First-principles data

Experimentally, LaFeO3 (Pnma) has a formation enthalpy of -2.801 eV/atom (compiled experimental thermochemistry). When LaFeO3 [R-3c] is calculated with WC (remark: doubtful: it includes the strain energy of another functional's geometry), the formation energy from the elements is -2.45 eV per atom.

When Pb₃CdTe₄ [I4/mmm] is calculated with GFN1-xTB (tight binding), the total-energy difference E − E(ordered Imma) is -3.718 meV/atom.

When Al3PAs2 [Imm2] is calculated with PET-OMat-S (machine-learned potential) (remark: without LO-TO splitting), the highest Γ-point phonon frequency is 409 1/cm.

We ran HSE06@PBE on Ge3Si3N8 [P-6] (-1% uniaxial strain along [0001]) and found that its computed minimum vertical band gap is 4.779 eV.